We ran PET-OMat-S (machine-learned potential) on In2Ga2AlAs5 [R3m] (+0.5% uniaxial strain along [11-20]) and found that its energy relative to the unstrained cell is 0.156 meV/atom and its uniaxial stress, positive in tension is 0.388 GPa. When BP (cubic, F-43m) is measured, the formation enthalpy is -115.5 kJ/mol (298 K). We ran rev-vdW-DF2 on BP [P63/mmc] and found that its energy of formation is -0.02 eV/atom. When a sheet of WSSe (+2% biaxial strain in its plane) is calculated with SCAN (remark: doubtful), the electron affinity is 4.52 eV. We ran RPBE on a 2D form of CuScAsCl and found that its density of states within about 0.2 eV of the Fermi level is 0.996 states/eV per atom. When monoclinic Sc2GaAl3N6 [#8] (+1% uniaxial strain along [001]) is calculated with SevenNet-l3i5 (machine-learned potential), the volume is 12.1 Å³/atom. We ran DFT (PBEsol) on Ti3TaCo8 [R3m] and found that its density of states within about 0.4 eV of the Fermi level is 1.397 states/eV per atom and its spin polarisation near the Fermi level is -3.83 %. When hexagonal IrAgGa6 [#187] (at 4 GPa) is calculated with DFT (PBEsol), the lattice constant a is 4.372 Å, the lattice constant c is 7.955 Å, the density is 9.060 g/cm³ and the mean distance to the nearest neighbour is 2.558 Å. We ran PBE+U on triclinic ordered Ba0.8Sr0.2VO3 [#1] and found that its energy of formation is -2.89 eV/atom. As measured, HfO2 (monoclinic, P21/c) has a smallest direct gap of 5.61 eV (powder, 300 K, diffuse reflectance). When orthorhombic HfO2 [#61] is calculated with HSEsol, the calculated smallest direct gap is 5.958 eV. We ran MACE-MPA-0 (machine-learned potential) on tetragonal ordered Sr0.5Ca0.5NbO3 [#123] (remark: without LO-TO splitting) and found that its top optical phonon is 653 cm-1. We ran r2SCAN meta-GGA on monoclinic LaTaO4 [#13] and found that its lowest optical phonon at the zone centre (negative if imaginary) is 101.7 cm⁻¹. We ran r2SCAN+rVV10 on tetragonal Na3PaF8 [#139] (+1.2% uniaxial strain along [001]) and found that its energy relative to the unstrained cell is 0.555 meV/atom and its uniaxial stress, positive in tension is 1.153 GPa. When Cd7ZnS8 [P3m1] (-0.8% biaxial strain in the (11-20) plane) is calculated with DFT (PBEsol), the hole mass (harmonic mean over directions) is 0.344 m_e, the energy relative to the unstrained cell is 0.922 meV/atom and the mean in-plane stress, positive in tension is -0.677 GPa. In the lab, BaZrO3 (Pm-3m) at ambient pressure shows a shear modulus of 103 GPa and a Young's modulus of 240.5 GPa (polycrystal, 96% dense, 298 K). We ran r2SCAN meta-GGA on cubic BaZrO3 (at 5 GPa) and found that its shear modulus (Hill average) is 107.9 GPa, its Young's modulus (Hill average) is 271.0 GPa, its elastic constant C11 is 361.0 GPa, its elastic constant C12 is 97.01 GPa and its elastic constant C44 is 94.25 GPa. We ran WC on orthorhombic Sr2ScTaO6 [#25] and found that its hole mass (harmonic mean over directions) is 1.465 m_e. We ran r2SCAN meta-GGA on tetragonal ZrGeO4 [#123] and found that its energy of formation is -2.25 eV/atom. We ran vdW-DF-C09 on rhombohedral BaSc2SnO6 [#155] and found that its calculated smallest direct gap is 1.223 eV. When orthorhombic ZrTaTi2Si4 [#69] is calculated with DFT (PBE) (remark: doubtful: it includes the strain energy of another functional's geometry), the energy relative to the Pmmm order is 9.708 meV/atom. We ran HSE06@PBE on trigonal CaAs2O6 [#162] and found that its calculated smallest direct gap is 5.321 eV. When TaNbN2 [P3m1] is calculated with MACE-MPA-0 (machine-learned potential), the energy of formation is -0.81 eV/atom. We ran MACE-MPA-0 (machine-learned potential) on trigonal Mo2Ru2NiSi4 [#156] (remark: doubtful: it relaxed to a cell whose proportions differ from the given one's by over 8%) and found that its volume is 15.6 Å³/atom. We ran DFT (PBE) on monoclinic CSi3O8 [#12] and found that its mean electron mass is 0.72 m_e. We ran DFT (PBE) on monoclinic ordered Ga0.75Al0.25N [#6] (-2% biaxial strain in the (001) plane) and found that its hole mass (harmonic mean over directions) is 0.558 m_e, its energy relative to the unstrained cell is 11.08 meV/atom and its mean in-plane stress, positive in tension is -7.814 GPa. In the lab, Cr2CGe (P63/mmc) shows a density of 6.88 g/cm³ (theoretical density from lattice parameters) and a = 2.961, c = 12.122 Å (Cr2AlC type). When MAX-phase Cr2CGe is calculated with DFT (PBE), the density is 6.989 g/cm³, the mean distance to the nearest neighbour is 2.136 Å, the lattice constant a is 2.934 Å, the lattice constant c is 12.03 Å and the mean distance from the Cr site to its 3 nearest neighbours is 1.979 Å.